Calculated properties

compound, space group, case, method, remark, result, expt.
In5P2AsSb2, P1, "neutral As interstitial, 30-atom cell, from the pure elements", DFT-PBE, doubtful: it includes the strain energy of another functional's geometry, formation enthalpy 2.3 eV, -
zinc cadmium selenide (ZnCd3Se4), "I-42m, tetragonal", "sheet, 3 layers thick", GLLB-SC, -, calculated minimum direct band gap 2.039 eV, -
potassium silver tantalum sulfide (K2AgTaS4), "Fddd, orthorhombic", "(010) slab, t_film = 13.5 Å", DFT-PBE, -, γ_surf 0.2 J m-2, -
SnSi4C3Ge2, "P3m1, trigonal", -, DFT-PBE, -, mean density of states in a window of roughly ±0.4 eV centred on EF 0.148 states/eV per atom, -
Th-Ag compound Th2Ag, -, "(101) film, ~9 Å thick, outermost Ag replaced by Hg", DFT-PBEsol, -, work function φ 3.5 eV, -
Ba2SnPbTi4O12, "Amm2, orthorhombic", -, DFT-PBE, -, cell volume per atom 14 Å³ per atom, -
InP (indium(III) phosphide), -, "(110) slab, t_film = 16.6 Å", DFT (LDA), -, EA 4.5 eV, "electron affinity 4.4 eV ((110) face, derived from the photoelectric threshold)"
Zn3SSe2 (100) surface, "Cmc21, orthorhombic", t_film = 11.7 Å, DFT-PBEsol, -, EA 3.8 eV, -